C16H20S2 (P-1)
functional: r2SCAN+D3(BJ)
a-axis lattice constant: 6.718 Å
lattice constant b: 7.366 Å
c-axis length: 7.732 Å
theoretical density: 1.329 g/cm^3
average nearest-neighbor distance ⟨dNN⟩: 1.156 Å

Mg4IrPtAl2 (P-6m2), -2% biaxial strain in the (0001) plane
functional: r²SCAN
a-axis lattice constant: 4.236 Å
c-axis length: 8.797 Å
theoretical density: 6.541 g/cm^3
average nearest-neighbor distance ⟨dNN⟩: 2.638 Å
shortest Pt–X distance (X in the first shell): 2.446 Å
largest Pt–ligand distance in the first coordination shell: 2.446 Å

YSeS (Cm)
functional: HSE06
a-axis lattice constant: 9.096 Å
lattice constant b: 4.377 Å
c-axis length: 7.464 Å
theoretical density: 4.489 g/cm^3
average nearest-neighbor distance ⟨dNN⟩: 2.593 Å
lattice angle β of the conventional cell: 95.44 degrees

Fe4MnCoPt4Ni2 (P4mm)
functional: PBEsol
a-axis lattice constant: 2.657 Å
c-axis length: 21.52 Å
theoretical density: 13.49 g/cm^3
average nearest-neighbor distance ⟨dNN⟩: 2.564 Å

h-TiAl2, +2.25% biaxial strain in the (100) plane
functional: r²SCAN
a-axis lattice constant: 3.857 Å
lattice constant b: 12.35 Å
c-axis length: 4.080 Å
theoretical density: 3.481 g/cm^3
average nearest-neighbor distance ⟨dNN⟩: 2.738 Å
shortest Al–X distance (X in the first shell): 2.713 Å
measured: TiAl2 (Cmmm): a = 3.959, b = 12.094, c = 4.032 Å (diffraction, on the paper's own axes); unstrained TiAl2 (I41/amd): density 3.512 g/cm³ (X-ray density)

C6H8N8O8 (C2/m)
functional: HSE06+D3
a-axis lattice constant: 12.24 Å
lattice constant b: 9.726 Å
c-axis length: 5.228 Å
theoretical density: 1.846 g/cm^3
average nearest-neighbor distance ⟨dNN⟩: 1.196 Å
lattice angle β of the conventional cell: 112.2 degrees
measured: a = 12.194, b = 9.883, c = 5.213 Å (294 K, X-ray diffraction, on the paper's own axes)

AuVS2 (R-3m)
functional: r²SCAN
a-axis lattice constant: 3.237 Å
c-axis length: 22.57 Å
theoretical density: 7.588 g/cm^3
average nearest-neighbor distance ⟨dNN⟩: 2.341 Å
shortest V–X distance (X in the first shell): 2.349 Å
largest V–ligand distance in the first coordination shell: 2.349 Å

Cu3AgZn2Si2Te8 (C2), -0.5% biaxial strain in the (010) plane
functional: r²SCAN
a-axis lattice constant: 8.475 Å
lattice constant b: 12.13 Å
c-axis length: 8.487 Å
theoretical density: 5.731 g/cm^3
average nearest-neighbor distance ⟨dNN⟩: 2.573 Å
shortest Cu–X distance (X in the first shell): 2.540 Å

V2Nb2S5Se3 (Pm), spins ferromagnetic
functional: rev-vdW-DF2
a-axis lattice constant: 5.766 Å
lattice constant b: 3.322 Å
c-axis length: 11.94 Å
theoretical density: 4.974 g/cm^3
average nearest-neighbor distance ⟨dNN⟩: 2.424 Å
lattice angle β of the conventional cell: 90.41 degrees

Sc6Bi2SbTe3 (C2/m), -3% biaxial strain in the (001) plane
functional: r²SCAN
a-axis lattice constant: 7.062 Å
lattice constant b: 12.20 Å
c-axis length: 7.436 Å
theoretical density: 6.516 g/cm^3
average nearest-neighbor distance ⟨dNN⟩: 2.903 Å
shortest Bi–X distance (X in the first shell): 2.935 Å

C8H8N18O8 (P-1), +1% biaxial strain in the (001) plane
functional: HSE06+D3
a-axis lattice constant: 7.680 Å
lattice constant b: 8.044 Å
c-axis length: 7.837 Å
theoretical density: 1.827 g/cm^3
average nearest-neighbor distance ⟨dNN⟩: 1.191 Å
shortest O–X distance (X in the first shell): 1.217 Å
measured: C8H8N18O8 (P-1): a = 7.539, b = 7.872, c = 7.974 Å (single crystal, 85 K, single-crystal X-ray diffraction, on the paper's own axes)

BaCd2P2 (P-3m1), -3% biaxial strain in the (11-20) plane
functional: r²SCAN
a-axis lattice constant: 4.348 Å
c-axis length: 7.373 Å
theoretical density: 5.697 g/cm^3
average nearest-neighbor distance ⟨dNN⟩: 2.728 Å
shortest Cd–X distance (X in the first shell): 2.619 Å
largest Cd–ligand distance in the first coordination shell: 2.714 Å
measured: unstrained BaCd2P2 (P-3m1): a = 4.402 Å (powder, Guinier X-ray diffraction)

Ba3V2O8 (R-3m), -2% biaxial strain in the (0001) plane
functional: HSE06
a-axis lattice constant: 5.693 Å
c-axis length: 21.54 Å
theoretical density: 5.289 g/cm^3
average nearest-neighbor distance ⟨dNN⟩: 1.923 Å
shortest V–X distance (X in the first shell): 1.690 Å
largest V–ligand distance in the first coordination shell: 1.703 Å
measured: unstrained Ba3V2O8 (R-3m): density 5.14 g/cm³; unstrained Ba3V2O8 (R-3m): a = 5.791, c = 21.321 Å (diffraction)

C10H6As4O4 (Fmmm)
functional: r2SCAN+D3(BJ)
remark: doubtful
a-axis lattice constant: 6.519 Å

UO2Br (Cmcm)
functional: rVV10
a-axis lattice constant: 4.169 Å
lattice constant b: 20.17 Å
c-axis length: 4.023 Å
theoretical density: 6.869 g/cm^3
average nearest-neighbor distance ⟨dNN⟩: 2.335 Å
shortest Br–X distance (X in the first shell): 2.983 Å
measured: a = 4.106, b = 20.2, c = 3.98 Å (diffraction, on the paper's own axes)

NiPdIn2 (Pmm2), -0.5% biaxial strain in the (001) plane
functional: r²SCAN
a-axis lattice constant: 3.198 Å
lattice constant b: 4.495 Å
c-axis length: 13.56 Å
theoretical density: 10.09 g/cm^3
average nearest-neighbor distance ⟨dNN⟩: 2.722 Å
shortest Ni–X distance (X in the first shell): 2.669 Å